Simulation summary

## tetragonal FeCo2Ga3 (P4/mmm)
DFT (r2SCAN) results
B_0: 155 GPa

## monoclinic Ag2TeS3 (Cc)
DD-RSH-CAM with spin-orbit coupling results
theoretical band gap E_g: 2.16 eV

## rhombohedral GaAlO3 (R32)
DFT (r2SCAN) results
modulus of rigidity: 129 GPa
Young's modulus: 330 GPa

## matlockite (PbClF) (P4/nmm)
G0W0 with spin-orbit coupling results
theoretical band gap E_g: 5.08 eV
measured: optical gap = 4.59 eV (single crystal, transmission edge)

## triclinic Gd8Lu7VO24 (P-1)
DFT (r2SCAN) results
B_0: 160 GPa

## tetragonal AgCuInGaTe4 (I-4)
r2SCAN+rVV10 results
heat of formation: -0.31 eV atom⁻¹

## HgAs2 (I4122), (411) surface
r2SCAN+D4 results
specific surface energy: 0.43 J/m2

## tetragonal Zr2TaC3 (I4/mmm), F interstitial
DFT (r2SCAN) results
remark: with one C atom pushed out of its site
volume change on inserting one F atom: 14.7 Å^3